Benchmark for monoclinic CuO (C2/c)

Highest zone-center phonon (calculated without LO-TO splitting)
- calculated, r2SCAN, harmonic: 616 cm⁻¹
- calculated, r2SCAN+U: 648 cm⁻¹
- calculated, PBEsol: 541 cm⁻¹
- calculated, PBE: 518 cm⁻¹
- calculated, r2SCAN: 616 cm⁻¹
- calculated, MS2: 633 cm⁻¹
- calculated, HSE06+D3: 682 cm⁻¹
- calculated, BEEF-vdW: 500 cm⁻¹
- calculated, LAK: 626 cm⁻¹
- calculated, r2SCAN+D3: 624 cm⁻¹
- calculated, optB88-vdW: 521 cm⁻¹
- calculated, LDA: 560 cm⁻¹
- calculated, rVV10: 518 cm⁻¹
- calculated, PBE+D3: 530 cm⁻¹
- lab: 625 cm⁻¹ (monoclinic (tenorite), powder, 300 K, Raman spectroscopy)
- lab: 633.5 cm⁻¹ (monoclinic tenorite, powder, in situ Raman)

Electronic dielectric constant
- calculated, r2SCAN+U with independent particles and r2SCAN+U's gap: 6.55
- calculated, HSE06, on the structure from r2SCAN+U: 5.21
- lab: 6.45 (polycrystal, ellipsometry)